First-principles data

With DFT-r2SCAN, we obtain for TlAg2VS4 (I-42m) an occupied V 3d band center relative to the valence band maximum of -2.95 eV, a number of electrons in occupied 3p states per S atom of 4.7 and an occupied S 3p band center relative to the valence band maximum of -3.12 eV.
With DFT-r2SCAN, we obtain for YAu6In (Pmm2) an incompressibility of 118 GPa.
With DFT-r2SCAN, we obtain for Ba6Rh2Pt (P-31m) an electron count per formula unit in the interstitial region of 0.12.
With DFT-r2SCAN, we obtain for BaCa2Pt2 (Cmc21) an elastic stiffness C11 of 61.8 GPa, an elastic stiffness C12 of 35.8 GPa, an elastic stiffness C13 of 37.1 GPa, an elastic stiffness C22 of 72.9 GPa, an elastic stiffness C23 of 39.7 GPa and an elastic stiffness C33 of 68.8 GPa.
With DFT-r2SCAN, we obtain for Mg15Zn (P-6m2) an optical reflectivity R at 450 nm of 91 %, an optical reflectivity R at 550 nm of 92 %, an optical reflectivity R at 633 nm of 91 % and an optical reflectivity R at 650 nm of 91 %.
Calculations on Sc4Rh2Ag (R-3m) with DFT-r2SCAN yield an elastic stiffness C11 of 144 GPa, an elastic stiffness C12 of 84.5 GPa, an elastic stiffness C13 of 85.9 GPa, an elastic stiffness C33 of 141 GPa, an elastic stiffness C44 of 45.7 GPa and an elastic stiffness C14 of 15.0 GPa.
Calculations on CaLaPt2As2 (P-3m1) with DFT-r2SCAN yield an electronic density of states N(E_F) with SO coupling of 0.29 per eV per atom.
Calculations on Rb8Ga5H15 (Fd-3) with DFT-r2SCAN yield an average volume per atom of 20.6 Å^3/atom. Experiment gives Rb8Ga5H15 (Fd-3) a volume of 21.03 Å³/atom (298 K, diffraction).